## InGaAl2N4 [Cm]
PET-OMat-S (machine-learned potential) results
E_form: -0.8 eV atom⁻¹

## Sn2ZrSiO6 [Amm2]
MACE-MPA-0 (machine-learned potential) results
E_form: -2.4 eV atom⁻¹

## GeBiSb3Se7 [P3m1]
PET-OMAD-S (machine-learned potential) results
remark: doubtful: it includes the strain energy of another functional's geometry
E_form: -0.3 eV atom⁻¹

## Ag3PTe4 [I-42m]
PET-OMat-S (machine-learned potential) results
E_form: 0.0 eV atom⁻¹

## CoZn5O6 [P3m1]
GGA-PBEsol results
E_form: -1.3 eV atom⁻¹

## MoCTe [Cmc21]
PBE+D3(BJ) results
E_form: 0.5 eV atom⁻¹

## HfTi2NbO8 [Cmmm]
GGA-PBE results
remark: doubtful: it includes the strain energy of another functional's geometry
E_form: -3.1 eV atom⁻¹

## ThPd2H2 [P6/mmm]
GGA-PBEsol results
E_form: -0.6 eV atom⁻¹

## ordered NiS0.5Se0.5 [P4mm]
r²SCAN results
remark: doubtful: it includes the strain energy of another functional's geometry
E_form: -0.3 eV atom⁻¹

## Al6Se7 [P21/m]
r²SCAN results
E_form: -0.7 eV atom⁻¹

## AgFeZrO4 [Pnma]
PBE+U results
E_form: -2.3 eV atom⁻¹

## CdSn2Se2Te [C2], C2 chemical order, 50% hetero-pairs
GGA-PBEsol results
E_form: -0.4 eV atom⁻¹

## wurtzite zinc selenide
MACE-MPA-0+D3(BJ) (machine-learned potential) results
E_form: -0.7 eV atom⁻¹
expt.: ZnSe (F-43m): formation enthalpy -160 kJ/mol, or -0.85 eV/atom (298 K, thermochemical tables)

## MnRuPtGa [F-43m]
GGA-PBE results
E_form: -0.4 eV atom⁻¹

## ordered Mn3Al0.5In0.5 [Pm-3]
r²SCAN results
remark: doubtful: it includes the strain energy of another functional's geometry
E_form: 0.4 eV atom⁻¹

## InSb3Te6, 2D sheet
GGA-PBEsol results
remark: doubtful: it includes the strain energy of another functional's geometry
E_form: -0.1 eV atom⁻¹